Calculations on zircon-type LuPO4 (I41/amd) with PBE0 yield a volume of 11.6 Å³/atom. In the lab, it shows a volume of 11.45 Å³/atom (diffraction). With AM05, we obtain for VAu<sub>2</sub> (Cmcm, No. 63) a volume of 15.7 Å³/atom. Experimentally, it has a volume of 15.93 Å³/atom (diffraction). Calculations on CoSn-type RhPb with SCAN yield a lattice constant a of 5.678 Å and a lattice constant c of 4.452 Å. As measured, it has a = 5.678, c = 4.428 Å (CoSn type, X-ray diffraction). Calculations on CoGa3 (P42/mnm) with revPBE+D3 yield a volume of 15.1 Å³/atom. When CoGa3 (P42/mnm) is measured, the volume is 15.64 Å³/atom (diffraction). Calculations on MgFe2O4 (Imma) with r2SCAN+U, harmonic (remark: without LO-TO splitting) yield a highest zone-center phonon frequency of 703 cm-1. Calculations on Ti<sub>3</sub>O<sub>5</sub>(OH)<sub>2</sub> (C2/m, No. 12) with vdW-DF2 yield a lattice constant a of 16.396 Å, a lattice constant b of 3.782 Å, a lattice constant c of 9.702 Å and a cell angle β of 98.59 degrees. Calculations on LiOH (P4/nmm, No. 129) with DFT-r2SCAN yield a cohesive energy of 3.88 eV per atom. In the lab, LiOH (P4/nmm) shows a cohesive energy of 1111.1 kJ/mol (298.15 K, atomisation enthalpy at 298 K). With r2SCAN+D4, we obtain for magnetite (Fe3O4) (Fd-3m) a net magnetic moment of 0.57 μB/atom. As measured, it has a saturation moment per atom of 0.6 μB (0 K). Calculations on Ta<sub>4</sub>AlC<sub>3</sub> MAX phase with vdW-DF2 (remark: the same as without the splitting, since it is a metal in vdW-DF2) yield a highest phonon at Γ with LO-TO splitting of 652 cm⁻¹. Calculations on NaH3Se2O6 (P21/c) with PBE+D3 yield a formation energy of -1.08 eV/atom. Measurements on it find a formation enthalpy of -1316.6 kJ/mol (single crystal, 298.15 K, solution/reaction calorimetry). Calculations on cubic AlSb with r2SCAN-L yield a theoretical least direct gap of 1.78 eV. Experiment gives it a smallest direct gap of 2.22 eV (zincblende). Calculations on Sr<sub>2</sub>YbNbO<sub>6</sub> (P2<sub>1</sub>/c, No. 14) with r2SCANh yield a formation energy of -3.34 eV/atom. With r2SCANh, we obtain for Ba<sub>2</sub>ZnWO<sub>6</sub> (Fm-3m, No. 225) (r2SCAN-optimized structure) a theoretical least direct gap of 4.34 eV. With DFT-PBEsol, we obtain for Sm4GaSbS9 (Aea2) (remark: 4f levels left out) a theoretical least direct gap of 2.11 eV. In the lab, Sm4GaSbS9 (Aea2) shows an optical gap of 2.23 eV (orthorhombic). Calculations on Ca<sub>4</sub>Al<sub>6</sub>WO<sub>16</sub> (I-43m, No. 217) with DFT-PBE yield a lattice constant a of 9.451 Å. Experimentally, it has a = 9.29 Å (diffraction). With DFT-r2SCAN, we obtain for Sr5Nb4O15 (P-3c1) a cohesive energy of 6.44 eV per atom. Calculations on LaNiO2 (P4/mmm) with rVV10 yield an elastic constant C33 of 238 GPa, an elastic constant C44 of 40.1 GPa and an elastic constant C66 of 76.0 GPa. With r2SCAN0, we obtain for BaCuSeF (P4/nmm) (on the r2SCAN structure) a theoretical band gap of 3.48 eV. Measurements on it find a band gap of 3.0 eV (optical measurement). With r2SCAN, corrected for spin-orbit coupling, we obtain for trigonal Cs<sub>3</sub>Bi<sub>2</sub>Br<sub>9</sub> a formation energy of -1.38 eV/atom. With BEEF-vdW, we obtain for tetragonal SrC<sub>2</sub> a theoretical least direct gap of 2.68 eV. With vdW-DF2, we obtain for Tl<sub>4</sub>Nb<sub>2</sub>S<sub>11</sub> (P-1, No. 2) a formation energy of -0.68 eV/atom. With rVV10, we obtain for LuN (Fm-3m, No. 225) a volume of 13.8 Å³/atom. In experiments on LuN (Fm-3m), the volume is 13.53 Å³/atom (diffraction). Calculations on C15 YIr<sub>2</sub> (Fd-3m, No. 227) with PBE+D3 yield a volume of 17.7 Å³/atom. In the lab, it shows a volume of 17.75 Å³/atom (diffraction). With r2SCAN+D3, we obtain for rock-salt VO a theoretical least direct gap of 1.89 eV.